## Ge1 N4 Si2 (#6), P = 4.5 GPa
DFT (PBEsol) results
longest Si bond length in the first coordination shell: 1.762 angstrom
volume change: -1.922 %

## C2 Ge2 Hf1 Si3 (#156)
DFT (PBE) results
volume per atom: 15 A^3/atom

## Fe5 Y1 (#191), -2% biaxial strain parallel to (0001)
DFT (PBE) results
magnetic moment per atom: 1.5 μB per atom

## ordered Ta$_{1.5}$Nb$_{1.5}$Sn (#25), +2% strain applied along the [100] axis
PET-OMat-S (machine-learned potential) results
volume per atom: 19 A^3/atom

## C4 Ge1 Si4 Sn1 (#44), +2% biaxial strain parallel to (001)
DFT-LDA results
remark: doubtful
strain energy E$_{s}$: 9.252 meV per atom

## Ir2 Nb1 Zr1 (#38)
BLYP results
calculated electronic band gap: 0.0 eV

## Cu1 O3 Ta1 (#167)
DFT (PBE) results
K$_{0}$: 208 GPa

## Ga1 N3 Sc1 Y1 (#8)
DFT (PBEsol) results
crystallographic density D$_{x}$: 4.906 g/cm^3
mean nearest-neighbour (NN) spacing: 2.046 angstrom
a: 11.81 angstrom
b-axis lattice constant: 3.531 angstrom
cell length c: 7.990 angstrom
conventional unit-cell parameter β: 93.40 °

## Cd1 Hg2 Te4 Zn1 (#111), +3% strain applied along the [001] axis
CHGNet 0.3.0 (machine-learned potential) results
remark: without LO-TO splitting
highest phonon wavenumber at q = 0 (without LO–TO splitting): 125 1/cm

## In1 O3 P1 (#160), -1.5% strain applied along the [11$\bar{2}$0] axis
rev-vdW-DF2 results
strain energy E$_{s}$: 1.139 meV per atom
uniaxial tensile stress (negative in compression): -1.796 GPa

## α-GaN
r2SCAN+D4 results
volume per atom: 11 A^3/atom
experiment: volume = 11.52 Å³/atom (diffraction)

## C15 ThRu$_{2}$
WC results
remark: doubtful: the average over energy may be far from the value at the Fermi level itself, and can even change the other way
density of states N(E) averaged over approximately E$_{F}$ ± 0.2 eV: 1.228 states/eV per atom